Computed values

| crystal | space group | case | expt. | method | remark | result |
|---|---|---|---|---|---|---|
| Ag2MgGeSe4 | No. 121 | - | - | r2SCAN meta-GGA | - | E_f -0.53 eV per atom |
| Mo2WTiSi8 | No. 123 | - | - | r2SCAN+SOC | - | cell volume per atom 13.5 Å³/atom |
| LaHBrI | No. 160 | at 0.5 GPa | - | HSE06+BSE | doubtful | exciton binding energy (lowest direct state) 0.483 eV; excitation energy of the lowest-lying bright excitonic state 4.046 eV; index of refraction at 589 nm (excitons included) 2.355 |
| VMoSi2C4 | P3m1 | on the lattice of WMoSi2C4 | - | DFT (PBEsol) | - | ⟨d_NN⟩ 1.920 Å; average distance from the V site to its 4 nearest neighbors 1.952 Å |
| MoCdN2 | No. 186 | - | - | DFT-LDA | - | N(E) within ~0.2 eV of E_F 0.150 states/eV per atom |
| GaCaN | No. 129 | - | - | DFT (PBEsol) | - | bulk elastic modulus 84 GPa |
| GaRh3CaGe | No. 187 | - | - | r2SCAN meta-GGA | - | unit-cell edge length a 5.660 Å; unit-cell parameter c 3.696 Å; calculated density 7.953 g/cm^3; ⟨d_NN⟩ 2.597 Å; average distance between Ga and its 6 nearest neighbours 2.474 Å |
| V3S2 | No. 139 | at 6 GPa | - | PBEsol+DMFT | - | largest paramagnetic-state d-shell local moment at long times 0.160 Bohr magnetons; max. instantaneous d moment 1.828 Bohr magnetons; effective mass enhancement 1.252 |
| body-centered cubic SF6 | - | - | SF6 (C2/m): volume = 12.64 Å³/atom (diffraction) | HSE06+D3 | doubtful: two programs disagree under rVV10 | cell volume per atom 13.8 Å³/atom |
| Be2ZnSSe2 | Cmc21 | - | - | WC | doubtful: it includes the strain energy of another functional's geometry | E_f -0.84 eV per atom |
| SnAl2SrSi | No. 107 | - | - | HSE06 hybrid DFT | doubtful: it relaxed to a cell whose proportions differ from the given one's by over 8% | cell volume per atom 23.9 Å³/atom |
| MoWSi4C6 | No. 156 | - | - | r2SCAN meta-GGA | - | lowest zone-center optical phonon frequency (negative if imaginary) 67.94 cm⁻¹ |
| B2PN | P-4m2 | - | - | B3PW91 | - | calculated lowest direct bandgap 1.942 eV |
| Ag4CaP2 | No. 65 | -0.8% equibiaxial strain in (001) | - | DFT (PBEsol) | - | lowest zone-center optical phonon frequency (negative if imaginary) 79.12 cm⁻¹ |
| SnZr2 | No. 194 | - | - | HISS | - | cell volume per atom 21.8 Å³/atom |
| K4HClBr2 | No. 10 | +0.75% equibiaxial strain in (001) | - | r2SCAN meta-GGA | - | energy difference ΔE with respect to the unstrained lattice 0.275 meV atom⁻¹; half-trace of the in-plane stress tensor (compression negative) 0.182 GPa |
| KGaF3 | P-1 | - | - | vdW-DF2 | doubtful | hole effective mass m_h* harmonically averaged over directions 5.326 m0 |
| GaPt4Ba | No. 216 | - | - | HSE12s+SOC | - | N(E) within ~0.2 eV of E_F 0.268 states/eV per atom |
| Ti2HfBa3O9 | No. 164 | - | - | MACE-MPA-0 (machine-learned potential) | - | C44 94.66 GPa; Γ-point frequency of the computational cell's topmost phonon branch 744.6 cm⁻¹; ν (Hill average) 0.248; longitudinal wave velocity of the polycrystalline aggregate 6.629 km/s; S-wave velocity of the polycrystalline material 3.836 km/s; elastic-constant Debye temperature T_D 530.1 K |
| LuNaTe2 | No. 166 | - | - | r2SCAN meta-GGA | - | hole effective mass m_h* harmonically averaged over directions 0.327 m0; Γ-point frequency of the computational cell's topmost phonon branch 159.9 cm⁻¹ |
| KYRuH6 | F-43m | - | - | HSE06 hybrid DFT | - | lowest zone-center optical phonon frequency (negative if imaginary) 113.4 cm⁻¹ |
| fcc Ir | No. 225 | +1.6% biaxial strain in (111), no Poisson relaxation | unstrained Ir (Fm-3m): electron–phonon coupling constant = 0.34 (by McMillan's formula, inverted McMillan formula from Tc and the Debye temperature); unstrained Ir (fcc, Fm-3m): resistivity = 4.7 μΩ cm (298 K), resistivity = 4.7 μΩ cm | DFT (PBEsol) | - | e-ph resistivity at room temperature (I ∥ ab) 5.123 μΩ cm; 300 K lattice-scattering resistivity along c 5.177 μΩ cm; λ_e-ph 0.440; electron mean free path λ (300 K) 7.842 nm |
| MoVSiGe | No. 25 | - | - | PET-OMAD-S (machine-learned potential) | - | cell volume per atom 14.3 Å³/atom |
| Ga3InP3Sb | No. 160 | - | - | DFT (PBEsol) | - | N(E) within ~0.2 eV of E_F 0.179 states/eV per atom |
| SnZrO4 | No. 109 | - | - | AK13 | - | calculated E_gap 3.45 eV |
| Ba | No. 229 | -1.5% equibiaxial strain in (001) | unstrained Ba (Im-3m): volume = 63.44 Å³/atom (300 K, diffraction) | PET-OMat-S (machine-learned potential) | - | cell volume per atom 64.6 Å³/atom |
| InScYN3 | No. 156 | -2.25% equibiaxial strain in (10-10) | - | HSE06 hybrid DFT | - | calculated E_gap 2.15 eV |
| AgC2N3 | Pnma | -3% uniaxial strain along [001] | AgC2N3 (Pnma): a = 16.133, b = 3.612, c = 5.983 Å (diffraction, on the paper's own axes) | r2SCAN meta-GGA | - | unit-cell edge length a 16.13 Å; lattice constant b 3.600 Å; unit-cell parameter c 6.022 Å; calculated density 3.303 g/cm^3; ⟨d_NN⟩ 1.339 Å; shortest C–neighbor distance in the first coordination shell 1.167 Å |
| HgSn4S5 | R-3m | on the lattice of PbSn4S5 | - | DFT-LDA | - | N(E) within ~0.2 eV of E_F 0.081 states/eV per atom |
| ZrSi2 | No. 63 | - | - | r2SCAN-L | - | N(E) within ~0.2 eV of E_F 0.248 states/eV per atom |
| Ga4NP2Bi | Pmm2 | - | - | DFT-LDA | - | E_f -0.15 eV per atom |
| Al6Pt4NbTa | No. 139 | - | - | HSE06 hybrid DFT | - | N(E) within ~0.4 eV of E_F 0.275 states/eV per atom |